With HSE06, we obtain for Ag1 F1 Pb1 Se1 [P4/nmm] a theoretical smallest valence-to-conduction band gap at the same k-point of 2.418 eV.
Calculations on As2 Mg1 [I4_122] with HSE06 yield a theoretical VBM–CBM gap of 1.53 eV.
With r2SCAN50, we obtain for α-SrSiO3 [C2/c] (+1.6% biaxial strain in the (100) plane) a theoretical VBM–CBM gap of 9.54 eV.
Calculations on Hg5 Pb1 S2 Te4 [P3m1] (constrained to the CdHg5S2Te4 lattice) with PBEsol (remark: without LO-TO splitting) yield a highest phonon wavenumber at q = 0 (without LO–TO splitting) of 256 cm-1.
With PET-MAD-S 1.6 (machine-learned potential), we obtain for LaPtSn [P-6m2] (-1.2% biaxial strain in the (11-20) plane) a ΔE vs. the undeformed cell of 8.956 meV/atom and an average of the two in-plane principal stresses (tension taken as positive) of -1.123 GPa.
Calculations on Ba1 Ca1 S4 Sr2 [Cmmm] with r²SCAN yield an average bond length from Ca to its 6 closest atoms of 2.918 angstrom.
Calculations on Al2 C4 Nb1 Ti5 [P3m1] with r²SCAN yield an E_f of -0.90 eV/atom.
Calculations on Cd1 Mg4 S2 Te3 [Cm] with SOGGA yield a V/N of 28.6 Å^3/atom.
With SG4, we obtain for Ba1 In1 Pd1 [P-6m2] an E_f of -0.47 eV/atom.
Calculations on Cs1 Li2 P1 [R-3m] with PBEsol yield a mass density of 2.996 g/cm^3, a mean NN distance of 2.705 angstrom, a lattice constant a of 4.333 angstrom, a lattice constant c of 18.18 angstrom and a mean P-site bond distance (CN = 6) of 2.514 angstrom.
With r²SCAN, we obtain for Al2 Ba2 Ga2 S3 Se5 [P1] a directionally averaged hole effective mass (harmonic mean) of 0.711 m₀, a maximum zone-centre phonon frequency ω_max of the modelled cell of 455.9 cm-1 and a BaGaAlS4–BaGaAlSe4 mixing energy (P4/nbm endmembers as reference) of 5.529 meV/atom.
With PET-MAD-S 1.6 (machine-learned potential), we obtain for Mo1 N2 [P-6m2] ((0001) plane strained biaxially by -1%) a ΔE vs. the undeformed cell of 4.501 meV/atom and an average of the two in-plane principal stresses (tension taken as positive) of -8.095 GPa.
Calculations on BeInAlSeS3 [P1] with mBEEF yield a V/N of 22.1 Å^3/atom.
Calculations on N6 Zn1 [P2_1/c] with rVV10 (remark: without LO-TO splitting) yield a highest phonon wavenumber at q = 0 (without LO–TO splitting) of 2179 cm-1.
With r²SCAN, we obtain for Be1 Mg3 S2 Se1 Te1 [Cm] (-1.6% uniaxial deformation along [010]) a maximum first-shell Te–neighbour separation r_max of 2.790 angstrom and a ⟨ε_⊥⟩ of 0.493 %.
With PBEsol, we obtain for BaSr3O4 [Pm-3m] (at 8 GPa) a V/N of 16.6 Å^3/atom.
Calculations on In1 O1 Y3 [Pm-3m] with r2SCAN+SOC yield an electronic DOS in a window of about ±0.2 eV centered on the Fermi energy of 0.545 states/eV per atom.
Calculations on Ba1 Co2 N2 Pd2 Sr3 [Fmmm] with LDA (remark: doubtful: it includes the strain energy of another functional's geometry) yield a Sr2CoPdN–Ba2CoPdN mixing energy (P4/mmm endmembers as reference) of 9.156 meV/atom.
With vdW-DF-cx, we obtain for Cd1 La2 O2 [I4/mmm] (remark: without LO-TO splitting) a highest phonon wavenumber at q = 0 (without LO–TO splitting) of 403 cm-1.
With r²SCAN, we obtain for NbSiAs [P4/nmm] (-3% biaxial strain in the (110) plane) a lattice constant a of 3.473 angstrom, a lattice constant c of 7.684 angstrom, a mass density of 7.025 g/cm^3, a mean NN distance of 2.539 angstrom, a distance from niobium to the closest atom in its first coordination shell of 2.608 angstrom and a maximum first-shell Nb–neighbour separation r_max of 2.741 angstrom. In experiments on unstrained NbSiAs (P4/nmm), a = 3.491, c = 7.899 Å (diffraction).
With HSE06, we obtain for brownmillerite Sr2In2O5 (+2% [001] uniaxial strain, lateral dimensions fixed) a theoretical VBM–CBM gap of 2.31 eV.
Calculations on Mg3 S4 Sr1 [P4/mmm] with SCAN yield a theoretical VBM–CBM gap of 2.83 eV.
Calculations on Pd3 Sc2 Ti1 [Cmmm] with PBEsol+SOC yield an electronic DOS in a window of about ±0.2 eV centered on the Fermi energy of 0.852 states/eV per atom.
Calculations on MgBeGe2As4 [I-4] with r²SCAN yield an electron effective mass m* of 0.21 m₀.
Calculations on Al8 La3 Sr1 [P3m1] with PET-MAD-S 1.6 (machine-learned potential) yield an E_f of -0.46 eV/atom.
Calculations on Ga1 In1 N2 [P3m1] with r²SCAN yield a lowest q = 0 optical phonon frequency ν_opt (minus sign if imaginary) of 107.8 cm-1, a directionally averaged lattice thermal conductivity κ_L at 300 K of 82.45 W m⁻¹ K⁻¹, a phonon thermal conductivity perpendicular to the c-axis at 300 K of 89.61 W m⁻¹ K⁻¹, a c-axis phonon thermal conductivity κ_ph at T = 300 K of 68.14 W m⁻¹ K⁻¹ and a directionally averaged lattice thermal conductivity at 300 K without isotope scattering of 86.31 W m⁻¹ K⁻¹.
With LDA, we obtain for Ga4 N1 P1 Sb2 [Amm2] a V/N of 21.0 Å^3/atom.
With HISS, we obtain for MgHg4Te5 [R3m] an electron effective mass m* of 0.05 m₀.
With PBEsol, we obtain for Ga1 Hf2 Pb3 [P-4m2] (at a pressure of 3 GPa) a lowest q = 0 optical phonon frequency ν_opt (minus sign if imaginary) of 28.46 cm-1.
Calculations on Ba1 Ca1 Ni1 [P2_1/m] (+2% [100] uniaxial strain, lateral dimensions fixed) with SevenNet-0 (machine-learned potential) (remark: doubtful: it relaxed to a cell whose proportions differ from the given one's by over 8%) yield a ΔE vs. the undeformed cell of 1.104 meV/atom and a tension-positive uniaxial stress of 0.497 GPa.
Calculations on Se3 Ta2 [P2_1/m] (ε_biax = -3% in the (010) plane, all other strains zero) with PBEsol (remark: without LO-TO splitting) yield a highest phonon wavenumber at q = 0 (without LO–TO splitting) of 298 cm-1.
With RS-DDH, we obtain for F2 O3 Te2 [P-1] a theoretical smallest valence-to-conduction band gap at the same k-point of 5.572 eV.